Simulation summary

N12 predicts that La2CoSiGe in Cm, monoclinic (-2.4% uniaxial strain along [100]) has a theoretical bandgap of 0.00 eV.

DFT-PBEsol predicts that Cr2AuSe4 in Fd-3m, cubic (spins tetrahedral) has a theoretical bandgap of 0.00 eV.

DFT-HSE06 gives AuAl in P21/m, monoclinic (+1.5% uniaxial strain along [001], other dimensions held) a theoretical bandgap of 0.00 eV. As measured, unstrained AuAl (monoclinic B31, P21/m) has a band gap of 0 eV (metallic, no gap).

HSE12s predicts that Ta7Cr in I4/mmm (on the lattice of V7Cr) has a theoretical bandgap of 0.00 eV.

r²SCAN+D3(BJ) gives Bi3SbSeTe5 in R3m, rhombohedral (at 2 GPa) a theoretical bandgap of 0.44 eV.

GW (G0W0@HSE06) predicts that Ta2O5 in P-1, triclinic has a theoretical bandgap of 5.27 eV. Experiment gives Ta2O5 (phase not stated) a band gap of 4.1 eV (approximate value).

DFT-HSE06 predicts that Mn3P in P6322, hexagonal (remark: not the ground state) has a theoretical bandgap of 0.00 eV. In the lab, Mn3P (I-4) shows a band gap of 0 eV (a metal, no gap).

r²SCAN+rVV10 gives TaS2 in Fmm2, orthorhombic a theoretical bandgap of 0.00 eV.

DD-RSH-CAM predicts that Ca2ZnSeO6 in R-3, rhombohedral has a theoretical bandgap of 4.33 eV.

DFT-r2SCAN predicts that TiPdZn6 in C2/m (on the lattice of TiPdAu6) has a theoretical bandgap of 0.00 eV.

r²SCAN0 gives Ca2ScAgTe4 in P2/m a theoretical bandgap of 1.76 eV.

DFT-HSE06 predicts that Na2LiSbSe4 in I-4, tetragonal has a theoretical bandgap of 2.63 eV.

HSE06+D3 predicts that SrPtCl6 in R-3m, rhombohedral (on the lattice of SrPtBr6) has a theoretical bandgap of 3.44 eV.

HSE06+D3 gives C10H8I2N2Pt in C2/c a theoretical bandgap of 2.57 eV.

DFT-HSE06 gives KTlZn2As2 in P-3m1 a theoretical bandgap of 1.20 eV.

evGW0@PBEsol predicts that Cs2KYBr6 in Fm-3m, cubic (+1.2% biaxial strain in the (001) plane) has a theoretical bandgap of 6.77 eV.

r²SCAN+rVV10 gives CdSn2ZnO4 in Imm2, orthorhombic a theoretical bandgap of 0.94 eV.

r²SCAN+D3(BJ) predicts that HfZr2SSe5 in P3m1, trigonal has a theoretical bandgap of 0.67 eV.

DFT-PBEsol predicts that Ge2SnSiO8 in Pmmm, orthorhombic (-2% uniaxial strain along [001]) has a theoretical bandgap of 1.64 eV.

DFT-r2SCAN predicts that SnHgS2 in P-3m1, trigonal has a theoretical bandgap of 0.32 eV.

DFT (LDA) gives Sc6FeAg2 in Amm2, orthorhombic (+1.6% biaxial strain in the (010) plane, other dimensions held) a theoretical bandgap of 0.00 eV.

BEEF-vdW gives Ca2MnBr6 in R-3, rhombohedral a theoretical bandgap of 2.51 eV.

BEEF-vdW predicts that TaV2C2 in R-3m has a theoretical bandgap of 0.00 eV.

DFT-PBEsol predicts that RbKHgTe in F-43m, cubic has a theoretical bandgap of 1.86 eV.